DFT results

pyrite-type MnTe2 in Pa-3 / r2SCAN (remark: in its own antiferromagnetic order) / net moment: 0.00 μB per atom
marcasite-type RuSb2 in Pnnm / revPBE+D3 / energy of formation: -0.30 eV per atom [observed: formation enthalpy -50.4 kJ/mol (give or take 0.016, by direct synthesis calorimetry)]